Simulation summary

PET-OMAD-S (machine-learned potential) predicts that GeN₂Zn [#160] ((0001) biaxial strain, ε = +0.8%) (remark: without LO-TO splitting) has a highest zone-center phonon of 756 cm-1. In experiments on unstrained GeN2Zn (Pna21), the highest zone-centre phonon is 785.9 cm⁻¹ (single crystal, polarized micro-Raman).
DFT-PBE predicts that ordered InP₀.₅Sb₀.₅ [#156] has a shear modulus (Hill average) of 22.13 GPa, a Young's modulus (Hill average) of 56.97 GPa, an elastic constant C11 of 74.80 GPa, an elastic constant C12 of 32.83 GPa, an elastic constant C13 of 23.32 GPa and an elastic constant C33 of 93.23 GPa.